rhombohedral TlHF2 (R-3m), -0.5% uniaxial deformation along [0001] by hybrid DFT (HSE06) => calculated band gap 4.83 eV
Nb2WAlC2 (P63mc) by PET-OMAD-S (machine-learned potential) => second-order elastic constant C44 152.1 GPa, Voigt-Reuss-Hill Poisson ratio ν_VRH 0.258, aggregate compressional wave velocity VP 6.291 km s⁻¹, polycrystalline shear wave velocity 3.593 km s⁻¹, Debye characteristic temperature from elastic data 508.2 K
monoclinic Cu2Ga2STe3 (C2), [100]–[010] shear strain: +1.8% by r2SCAN+SOC => E(ε) − E(0) 1.055 meV per atom, shear stress 0.754 GPa
Cd2Mg2S3Se (Pmm2) by DFT (PBEsol) => wavenumber of the lowest-lying optical phonon at the Brillouin zone centre (negative if imaginary) 43.55 cm^-1
hexagonal MgScCu2 (P63/mmc) by DFT (r2SCAN) => ab-plane electron-phonon resistivity at 300 K 23.11 uOhm cm, phonon-limited resistivity along the c axis at 300 K 17.13 uOhm cm, λ 0.388, conduction-electron mean free path at 300 K 5.854 nm
monoclinic MnC2N2SeS (Cm) by vdW-DF2 (remark: not the ground state) => cell volume per atom 20.1 Å3/atom
Fr2LuInI6 (Fm-3m) by DFT (r2SCAN) => cell volume per atom 49.7 Å3/atom
monoclinic Hg2ZnSTe2 (Cm) by DFT (r2SCAN) => lattice parameter a 14.43 Å, cell parameter along the b axis 4.392 Å, unit-cell parameter c 6.189 Å, mass per unit volume 7.032 g/cm³, average nearest-neighbor distance ⟨dNN⟩ 2.525 Å, cell angle beta (conventional cell) 114.8 deg
monoclinic Co5Ir (C2/m) by vdW-DF-cx => density of states within about 0.2 eV of the Fermi energy 1.382 states/eV per atom, spin polarization P close to the Fermi level -34.40 %, maximum local spin moment 1.569 Bohr magnetons
Heusler TaCo2Ga, (001)-plane biaxial strain: -2.4% by DFT (LDA) => density of states within about 0.2 eV of the Fermi energy 0.894 states/eV per atom, Fermi velocity averaged over the Fermi surface 2.227 10⁵ m/s, spin polarization P close to the Fermi level 1.87 %, maximum local spin moment 0.536 Bohr magnetons
cubic perovskite rubidium trifluorozincate by DFT (PBEsol) => cell volume per atom 13.8 Å3/atom [observed: RbZnF3 (P63/mmc): volume 14.50 Å³/atom (diffraction)]
MgZnS2 (I-42d) by DFT (r2SCAN) => formation energy -1.31 eV per atom